Calculated properties

## fcc Fe (Fm-3m)
DFT-PBE results
remark: not the ground state
lattice constant a: 3.497 Å
mean distance from the Fe site to its 12 nearest neighbours: 2.473 Å
observed: a = 3.647 Å (γ, fcc, phase stable above 912 C)

## KSn3P3 (Pnma)
DFT-PBE results
lattice constant a: 10.36 Å
lattice constant b: 4.006 Å
lattice constant c: 19.88 Å
density: 3.931 g/cm³
mean distance to the nearest neighbour: 2.680 Å
shortest distance from K to its first shell of neighbours: 3.328 Å

## Cr3Os5B2 (P4/mbm)
DFT-PBE results
lattice constant a: 9.248 Å
lattice constant c: 2.902 Å

## KFe2As2 (I4/mmm)
DFT-PBE results
lattice constant a: 3.732 Å
lattice constant c: 14.32 Å
density: 5.007 g/cm³
mean distance to the nearest neighbour: 2.562 Å
observed: a = 3.825, c = 13.785 Å (1.7 K, neutron powder diffraction)

## ordered Ta0.25Nb0.75Co2 (R3m), biaxially strained by +1% in the (0001) plane
DFT-PBE results
lattice constant a: 4.799 Å
lattice constant c: 23.12 Å
density: 10.06 g/cm³
mean distance to the nearest neighbour: 2.500 Å
shortest distance from Ta to its first shell of neighbours: 2.781 Å
longest distance from Ta to its first shell of neighbours: 2.954 Å

## Ga3AlPAs3 (Cm)
DFT-r2SCAN results
lattice constant a: 13.17 Å
lattice constant b: 3.973 Å
lattice constant c: 6.874 Å
density: 4.614 g/cm³
mean distance to the nearest neighbour: 2.409 Å
β of the conventional cell: 100.1 °

## ZrTaC2 (R-3m), +1.2% strain applied along the [0001] axis
DFT-PBEsol results
lattice constant a: 3.198 Å
lattice constant c: 15.99 Å
density: 10.41 g/cm³
mean distance to the nearest neighbour: 2.257 Å
shortest distance from Zr to its first shell of neighbours: 2.321 Å
longest distance from Zr to its first shell of neighbours: 2.321 Å

## BaMgHfTiO6 (F-43m)
DFT-PBEsol results
lattice constant a: 8.014 Å
density: 6.246 g/cm³
mean distance to the nearest neighbour: 2.137 Å

## Gd2FeNi3 (P63/mmc)
PBE+U results
lattice constant a: 5.214 Å
lattice constant c: 8.220 Å

## simple cubic elemental silicon, at p = 2.5 GPa
DFT-PBE results
lattice constant a: 2.510 Å
density: 2.949 g/cm³
mean distance to the nearest neighbour: 2.510 Å
shortest distance from Si to its first shell of neighbours: 2.510 Å
longest distance from Si to its first shell of neighbours: 2.510 Å
change in volume: -2.273 %
observed: Si (diamond type, Fd-3m) at ambient pressure: density = 2.33 g/cm³

## rhombohedral tetraaluminium tricarbide
DFT-PBE results
lattice constant a: 3.354 Å
lattice constant c: 25.13 Å
density: 2.928 g/cm³
mean distance to the nearest neighbour: 1.975 Å
observed: a = 3.325, c = 24.94 Å (rhombohedral), density = 2.99 g/cm³ (specific gravity)

## Nb2CN (Pm)
DFT-r2SCAN results
lattice constant a: 6.293 Å
lattice constant b: 3.147 Å
lattice constant c: 8.934 Å
density: 7.953 g/cm³
mean distance to the nearest neighbour: 2.186 Å
β of the conventional cell: 90.22 °

## ordered SrHf0.5Ti0.5O3 (P4/mmm)
DFT-PBEsol results
lattice constant a: 5.640 Å
lattice constant c: 4.019 Å
density: 6.464 g/cm³
mean distance to the nearest neighbour: 2.137 Å
shortest distance from O to its first shell of neighbours: 1.941 Å
longest distance from O to its first shell of neighbours: 2.047 Å

## Er3NiGaS7 (P63)
DFT-PBE results
lattice constant a: 9.491 Å
lattice constant c: 6.154 Å

## ordered Ga0.5Al0.5N (R3m), -1.5% strain applied along the [11-20] axis
DFT-PBEsol results
lattice constant a: 3.139 Å
lattice constant c: 15.39 Å
density: 4.778 g/cm³
mean distance to the nearest neighbour: 1.900 Å
shortest distance from Ga to its first shell of neighbours: 1.928 Å
longest distance from Ga to its first shell of neighbours: 1.955 Å

## ZnNi2O4 (Fd-3m)
DFT-PBEsol results
lattice constant a: 8.159 Å
density: 6.036 g/cm³
mean distance to the nearest neighbour: 1.939 Å